Simulation summary

## rock-salt ZrC
DFT-PBEsol results
volume: 12.7 Å³ per atom
experiment: volume = 12.98 Å³/atom (298 K, diffraction)

## ZrSnTe$_{10}$, sheet
PET-OMAD-S (machine-learned potential) results
energy of formation: -0.19 eV per atom

## FeB-type LaSi [Pnma], (010) surface, 4.0 Å film
DFT-PBEsol results
surface energy: 1.03 J/m²

## Ga3Al2AsSb4 [Cm]
PET-OMat-S (machine-learned potential) results
energy of formation: -0.18 eV per atom

## WN (10-10) [P6$_{3}$mc, #186], thickness t = 5.0 Å
DFT-PBE results
work function: 4.78 eV
experiment: WN (phase not stated): work function = 5 eV (capacitor top electrode material)

## In2GaPAs2 [P3m1], (11-20) surface, 8.4 Å film
DFT-HSE06 results
theoretical smallest direct gap: 1.673 eV

## zinc-blende SiGe [F-43m], (110) surface, 9.8 Å film, hydrogen-capped
DFT-PBEsol results
electron affinity: 3.51 eV

## ThCr2Si2-type BaPd$_{2}$As$_{2}$
DFT-PBEsol results
density of states within about 0.2 eV of the Fermi level: 0.434 states/eV per atom

## CoAu$_{3}$ [Pm-3m, #221]
DFT-PBEsol results
remark: not the ground state
density of states within about 0.4 eV of the Fermi level: 1.283 states/eV per atom
spin polarisation near the Fermi level: -74.78 %
largest spin moment on one atom: 1.633 μB
energy of mixing from Au and Co in the Fm-3m structure: 240.5 meV/atom

## NiCuAl$_{2}$ [P4/mmm, #123]
DFT-r2SCAN results
density of states within about 0.2 eV of the Fermi level: 0.213 states/eV per atom
mean Fermi velocity: 9.603 10⁵ m/s

## Mo$_{3}$TlTe$_{3}$ (0001) [P6$_{3}$/m, #176], thickness t = 9.2 Å
DFT-PBE results
surface energy: 0.71 J/m²

## Sc4SeS5, neutral S vacancy (site 3 of 5) in a sheet, 30-atom cell
r2SCAN+D3(BJ)-ATM results
remark: doubtful
ionization potential: 5.13 eV